Simulation summary

compound; symmetry; system; theory; remark; result; lab value
TbH3; P213; -; hybrid DFT (HSE06); 4f levels left out; theoretical least direct gap 0.68 eV; -
OsSb2O7; No. 14; -; r2SCAN+rVV10; -; "density 8.11 g/cm³; cohesive energy 4.79 eV/atom"; -
CaF2(110) surface; No. 136; -; DFT (r2SCAN); -; ionization potential 8.5 eV; CaF2 (Fm-3m): ionisation energy = 11.96 eV (printed as work function, Fermi energy plus half the gap)
β-SnSe; Cmcm; -; vdW-DF3-opt2; -; volume 27 Å³/atom; SnSe (Fm-3m): volume = 27.27 Å³/atom (diffraction)
Ti6Mn23; No. 225; -; DFT (r2SCAN); -; "largest atomic moment 3.39 μB; magnetisation 0.75 T; size of the spin polarisation at Fermi level 19 %"; -
Zn2Ti3O8; No. 14; -; DD-RSH-CAM with spin-orbit coupling; -; theoretical band gap 6.3 eV; -
Mg3MnFe4Mo4O16; No. 8; -; r2SCAN+U; -; "magnetisation with spins free to turn 0.25 T; net moment per magnetic atom with spins free to turn 0.77 μB"; -
Ca3LaMnBi5; No. 11; -; DFT (r2SCAN); -; formation energy -0.8 eV/atom; -
LaFeN2; No. 122; -; DFT (r2SCAN); -; "largest atomic moment 3.22 μB; magnetisation 0.00 T; lead of parallel spins over the best other order -491.2 meV per magnetic atom"; -
W3CrPt8; No. 69; -; DFT (r2SCAN); -; "largest atomic moment 2.89 μB; magnetisation 0.00 T; size of the spin polarisation at Fermi level 0.00 %; lead of parallel spins over the best other order -95 meV per magnetic atom"; -
CaMgRh2O5; No. 194; -; DFT (r2SCAN); -; magnetic moment 0.0 μB/atom; -
BiRu2O5; No. 34; -; r2SCAN+rVV10; -; "density 8.35 g/cm³; energy above competing phases 152 meV/atom; cohesive energy 4.85 eV/atom"; -
LiCa4AuSi2(301) surface; No. 140; -; DFT (r2SCAN); -; work function 2.7 eV; -
Ni11Ir; P4/mmm; -; DFT (r2SCAN); -; volume 11 Å³/atom; -
AcFeNiGe2; No. 119; -; DFT (r2SCAN); -; formation energy -0.5 eV/atom; -
Mn3Pd5; No. 65; -; DFT (r2SCAN); -; bulk modulus 150 GPa; -
AgCuRhTiO4; No. 6; -; r2SCAN+U; -; "density 6.63 g/cm³; energy above competing phases 77 meV/atom; states at Fermi level 0.11 per eV per atom"; -
SiTeS4; P21/c; -; r2SCAN+rVV10; -; "density 3.22 g/cm³; energy above competing phases 30 meV/atom; cohesive energy 3.62 eV/atom"; -
CoGaTaS5; No. 1; -; r2SCAN+rVV10; -; "density 4.96 g/cm³; energy above competing phases 93 meV/atom; cohesive energy 4.76 eV/atom"; -
ZnSc2CrO6; No. 26; -; r2SCAN+U; -; volume 11 Å³/atom; -
AlRuO4; No. 14; -; a test of r2SCAN's magnetic order (no splitting calculated); not an altermagnet; mean altermagnetic splitting in HSE06 0.000 eV; -
PON; I212121; (010) surface; DFT (r2SCAN); -; surface energy 1.3 J/m2; -
HgNbSe3; No. 4; -; r2SCAN+rVV10; the magnetic order is undecided; "largest atomic moment 0.54 μB; magnetisation 0.08 T; size of the spin polarisation at Fermi level 55 %; lead of parallel spins over the best other order 0.0 meV per magnetic atom"; -
ZrO(CO3); No. 2; -; r2SCAN+rVV10; -; formation energy -2.5 eV/atom; -